Simulation summary

- rutile ZnF2: PET-MAD-S 1.6+D3(BJ) (machine-learned potential) volume 11 Å³/atom [observed: volume 11.55 Å³/atom (diffraction)]
- MoSTe (space group R3m, rhombohedral), at 1 GPa: DFT-PBE theoretical smallest direct gap 1.544 eV
- ordered Ni2Si0.5Ge0.5O4 (space group F-43m, cubic), -1.5% biaxial strain in the (001) plane: DFT-PBE volume 10 Å³/atom
- HFeO2 (space group P-1, triclinic), at 6 GPa: DFT-PBEsol (remark: doubtful) electron effective mass 4.68 m_e
- Sn2NiK2O6 (space group C2221, orthorhombic): PBE+U magnetic moment 0.2 μB/atom
- BiTlS2 (space group R-3m, rhombohedral): GLLB-SC theoretical smallest direct gap 1.267 eV [observed: band gap 0.4 eV]
- CdSn3O4 (space group Pmm2): MACE-MPA-0 (machine-learned potential) (remark: doubtful: it includes the strain energy of another functional's geometry) formation energy -1.3 eV/atom
- TiO (space group P-6m2, hexagonal): DFT (LDA) (remark: doubtful) density of states within about 0.2 eV of the Fermi level 0.036 states/eV per atom
- Zn2Li3 (space group R-3m, rhombohedral): MACE-MPA-0 (machine-learned potential) volume 15 Å³/atom
- LaTaO4 (space group Cmc21), +3.6% biaxial strain in the (001) plane: WC theoretical band gap 2.9 eV
- ordered In0.5Ga1.5NAs (space group Pm, monoclinic), +1.5% biaxial strain in the (001) plane: PET-MAD-S 1.6 (machine-learned potential) volume 18 Å³/atom
- ordered HgS0.5Se0.5 (space group Cm, monoclinic), +0.8% biaxial strain in the (010) plane: DFT-PBEsol energy relative to the unstrained cell 0.743 meV/atom, mean in-plane stress, positive in tension 0.565 GPa
- Ni2Mn3Si (space group Fd-3m, cubic), +1.5% biaxial strain in the (001) plane, other dimensions held: r2SCAN+rVV10 density of states within about 0.4 eV of the Fermi level 0.368 states/eV per atom, spin polarisation near the Fermi level 8.76 %, largest spin moment on one atom 3.649 μB
- ZnCo4Fe2Si (space group R-3m, rhombohedral): DFT-PBEsol theoretical band gap 0.0 eV
- ordered Sr2Hg0.5Cd0.5Ge (space group R-3m, rhombohedral): PET-MAD-S 1.6 (machine-learned potential) volume 30 Å³/atom
- LaIn3 (space group Pm-3m): DFT-PBE (remark: doubtful) density of states within about 0.2 eV of the Fermi level 0.565 states/eV per atom, mean Fermi velocity 4.818 10⁵ m/s
- Fe3LaBa2O9 (space group P-3m1, trigonal): DFT-PBE density of states within about 0.4 eV of the Fermi level 0.292 states/eV per atom, spin polarisation near the Fermi level -39.73 %, largest spin moment on one atom 2.833 μB
- Bi2Te3 (space group R-3m), +0.8% biaxial strain in the (0001) plane: PET-OMAD-S+D3(BJ) (machine-learned potential) (remark: without LO-TO splitting) highest zone-center phonon 136 cm-1 [observed: unstrained Bi2Te3 (rhombohedral tetradymite-type, R-3m): highest zone-centre phonon 138.7 cm⁻¹ (single crystal, 15 K, polarized Raman)]
- TaMoCSn (space group Pmm2, orthorhombic): DFT-PBE volume 19 Å³/atom
- In3Ga2BN6 (space group P3m1), at 7.5 GPa: DFT-PBEsol theoretical smallest direct gap 0.254 eV
- cubic perovskite CdCsF3, +2.4% shear strain between [001] and [110]: DFT-PBE (remark: without LO-TO splitting) highest zone-center phonon 337 cm-1
- cubic AlP, +2.25% biaxial strain in the (001) plane, other dimensions held: DFT-HSE06 theoretical smallest direct gap 3.557 eV [observed: unstrained AlP (F-43m): smallest direct gap 3.56 eV (300 K)]
- MoS2, freestanding sheet: HSE06@PBE theoretical smallest direct gap 2.386 eV
- ordered Mg0.5Zn0.5O (space group R-3m, rhombohedral), +1% uniaxial strain along [0001]: DFT-PBEsol lattice constant a 2.995 Å, lattice constant c 29.64 Å, density 5.264 g/cm³, mean distance to the nearest neighbour 2.117 Å, shortest distance from Mg to its first shell of neighbours 2.101 Å, longest distance from Mg to its first shell of neighbours 2.118 Å
- NiIrGeSi (space group Pmn21, orthorhombic): DFT-PBE density of states within about 0.2 eV of the Fermi level 0.183 states/eV per atom
- sulvanite-type Cu3NbS4 (space group P-43m): DFT-PBE Poisson's ratio (Hill average) 0.237, longitudinal speed of sound in a polycrystal 4.229 km/s, transverse speed of sound in a polycrystal 2.483 km/s, elastic Debye temperature 295.2 K
- GaCuBr4, freestanding sheet, +2% biaxial strain in its plane: MACE-MPA-0 (machine-learned potential) energy relative to the unstrained cell 3.454 meV/atom, mean in-plane stress, positive in tension 0.601 N/m
- ordered Zr0.25Ti0.75N (space group R-3m, rhombohedral): DFT-PBE lattice constant a 3.070 Å, lattice constant c 30.08 Å, density 5.900 g/cm³, mean distance to the nearest neighbour 2.156 Å
- WTa7C6Si2 (space group Cm, monoclinic), +1.6% uniaxial strain along [001]: DFT-PBEsol density of states within about 0.4 eV of the Fermi level 0.394 states/eV per atom
- Ge3C (space group P3m1, trigonal): DFT-PBEsol volume 17 Å³/atom
- MnFeGa2 (space group P4/mmm): PET-OMat-S (machine-learned potential) bulk modulus 99 GPa
- PtIrNa8O8 (space group P4/m, tetragonal), +1.2% uniaxial strain along [110]: DFT-PBEsol lattice constant c 4.668 Å, density 4.855 g/cm³, mean distance to the nearest neighbour 2.092 Å, shortest distance from Pt to its first shell of neighbours 1.963 Å, longest distance from Pt to its first shell of neighbours 1.965 Å, mean transverse strain -0.190 %